GGA-PBEsol gives alpha-elemental tin in Fd$\bar{3}$m a volume of 35 Å³/atom. Measurements on Sn (Fd-3m) find a volume of 34.19 Å³/atom (diffraction).